Al3RhSc3Si2(10-10) surface in P-62m, 17.1 Å film by vdW-DF-cx (remark: doubtful: it includes the strain energy of another functional's geometry) -> surface energy 1.81 J/m²
ordered GaP0.5Sb0.5(11-20) surface in P3m1, 4.1 Å film by DFT-LDA -> electron affinity 3.96 eV
Ga2CuV in P4/mmm, neutral vanadium antisite on the Ga site, 32-atom cell by DFT (r2SCAN) -> mean outward shift of the defect site's first shell of neighbours -0.021 Å, largest shift of a host atom 0.066 Å
AlMnV4 in P4/mmm, Ti substituting for vanadium (Ti_V) (next to 4 Al, 1 Mn and 9 V), 1 in 16 by vdW-DF-cx (remark: doubtful: it includes the strain energy of another functional's geometry) -> substitution energy -0.23 eV
nine-layer rhombohedral barium ruthenate, Sr substituting for Ba (SrBa) (site 2 of 2), 1 in 6 by AM05 (remark: doubtful: it includes the strain energy of another functional's geometry) -> substitution energy 0.30 eV
In7GaSe5S3 in Pm, sheet, 2 layers by HSE06+D3(BJ) (remark: doubtful) -> ionization potential 6.13 eV
Pd3NiSi3Ge in Pm by DFT (PBEsol) -> formation energy -0.56 eV per atom
Y2Sb in P4/nmm, (101) surface, 11.7 Å film by DFT-LDA -> density of states within about 0.2 eV of the Fermi level 1.375 states/eV per atom
La2SbO2(101) surface in I4/mmm, 3.8 Å film by hybrid DFT (HSE06) -> calculated band gap 0.00 eV [measured: La2SbO2 (anti-ThCr2Si2 type tetragonal, I4/mmm): band gap = 0.17 eV (film, optical absorption)]
Sc2LaNO2 in P-3m1 by OFR2 (remark: doubtful: it includes the strain energy of another functional's geometry) -> formation energy -2.78 eV per atom
barium sulfide in R-3m, neutral S-site vacancy (VS), under +0.8% of biaxial strain in the (111) plane, 32-atom cell by DFT-LDA (remark: doubtful: a missing or small moment may come from starting with too little spin, or none) -> net spin moment of the cell 0.000 μB, largest spin moment on one atom 0.000 μB
SnAg2Te3(110) surface in Cmc2_1, 20.2 Å film by DFT-LDA -> electron affinity 4.75 eV